Simulation summary

* PtPdTe₄ [P3̄m1], substitutional selenium on the tellurium site (next to 3 Pt), 1 in every 16 substituted: DFT (PBEsol) unit cell dimension a 4.023 angstrom, c-axis length 10.21 angstrom, mean dopant–neighbour distance over the 3 closest atoms 2.589 angstrom, ΔV_atom/V_atom -1.053 %
* TiNbGe4 [F222], (110) surface, 6.5 Å film: DFT (PBEsol) specific surface energy 1.61 J/m^2
* CoFe, thin film exposing the (010) face, approximately 12 Å thick, {110} in cubic notation, with molybdenum replacing the outermost iron: DFT (PBEsol) net magnetization 1.45 μ_B/atom
* InGa₂As₂Sb [Cm], neutral indium on the antimony site, biaxial ε_∥ = -1%, (001) plane in the ordered lattice's basis, cell size 30 atoms: HSEsol (remark: doubtful: the step to a band edge, which was taken from another method's bands, may not hold here) calculated largest energy gap near the Fermi level 0.537 eV, calculated gap between the highest occupied and lowest unoccupied levels 0.537 eV
* Pt2GeSi, (100) film, about 7 Å thick ({110} on the underlying tetragonal axes): PBEsol+SOC (remark: doubtful) WF 4.92 eV
* Si₅C₃ [P4̄3m]: MEAM (force field) compression modulus 150 GPa
* D022 niobium trialuminide: PET-MAD-S 1.6 (machine-learned potential) volume 15.8 Å³ per atom
* HfZrGe2O8 [I-4], Si substituting for Ge (site 2 of 2), 1 in 4: HSE03 calculated largest energy gap near the Fermi level 5.676 eV, calculated gap between the highest occupied and lowest unoccupied levels 5.676 eV
* ordered Ta₀.₅Nb₁.₅O₅ [Pm]: DFT (PBEsol) mean bond length at the Ta site for 6-fold coordination 1.995 angstrom, mean bond length at the Nb site for 6-fold coordination 2.000 angstrom
* CrFeB₈ [P2/m]: DFT (PBEsol) volume 7.1 Å³ per atom
* MoSiC₂ [P4̄m2], substitutional phosphorus on the molybdenum site, 1 in every 8 substituted: WC (remark: doubtful: it includes the strain energy of another functional's geometry) substitutional energy -0.78 eV
* ordered Ta₀.₅Nb₀.₅N [P6̄m2], (112̄0) surface, film 8.8 angstroms in thickness: DFT (PBE) density of states N(E) averaged over approximately E_F ± 0.2 eV 0.533 states/eV per atom
* CdGePAs [R3m], (112̄0) surface, film 8.2 angstroms in thickness: DFT-LDA conduction band minimum below the vacuum level 4.79 eV
* hexagonal close-packed zirconium, (0001) surface, film 10.3 angstroms in thickness: revPBE specific surface energy 1.52 J/m^2; vs experiment: Zr (α (hcp), P63/mmc): mean surface energy 1.9 J/m²
* ZrSnS₃Se [P3m1], neutral sulfur-site vacancy (site 1 of 3), supercell size: 24 atoms: PBE+D3(BJ) mean radial displacement of the defect's first coordination shell (positive outward) 0.015 angstrom, maximum host-atom displacement Δr_max 0.666 angstrom
* BiSb3Se4Te2, neutral Sb vacancy (site 3 of 3) in a sheet, 20-atom cell: DFT (r2SCAN) separation of the outermost nuclei along the surface normal 7.436 angstrom, mean radial displacement of the defect's first coordination shell (positive outward) 0.051 angstrom, maximum host-atom displacement Δr_max 0.411 angstrom
* fluorite-type Al₂Cu, (111) surface, film 13.2 angstroms in thickness: DFT-LDA density of states N(E) averaged over approximately E_F ± 0.2 eV 0.398 states/eV per atom
* ordered Ge₀.₅Si₀.₅O₂ [P4̄2₁m], (100) surface, film 4.4 angstroms in thickness: HSE06@PBE calculated E_g (direct) 5.633 eV
* CoNiGeSi [Pmm2], (110) surface, film 4.4 angstroms in thickness: DFT (r2SCAN) specific surface energy 1.13 J/m^2
* ordered MoSe₀.₅Te₁.₅ [P3m1], substitutional antimony on the tellurium site (site 3 of 3), 1 in every 12 substituted: rev-vdW-DF2 calculated largest energy gap near the Fermi level 0.436 eV, calculated gap between the highest occupied and lowest unoccupied levels 0.000 eV
* Ir2NiSi6 [I4/mmm], (100) surface, 5.9 Å film: vdW-DF-cx WF 4.79 eV
* alpha-tin selenide [Pnma], 2D form, number of layers: 1: DFT-LDA IP 4.58 eV; vs experiment: SnSe (orthorhombic (GeS-type, Pnma)): ionisation energy 4.92 eV ((100) face, XPS secondary cut-off)
* ordered In₀.₂₅Ga₀.₇₅As [Cm], substitutional tin on the arsenic site (site 1 of 8), 1 in every 24 substituted: DFT (r2SCAN) (remark: doubtful: it includes the strain energy of another functional's geometry) substitutional energy 1.72 eV
* Nb₃NiZn [I4mm], (110) surface, film 4.7 angstroms in thickness: DFT (PBE) density of states N(E) averaged over approximately E_F ± 0.2 eV 1.127 states/eV per atom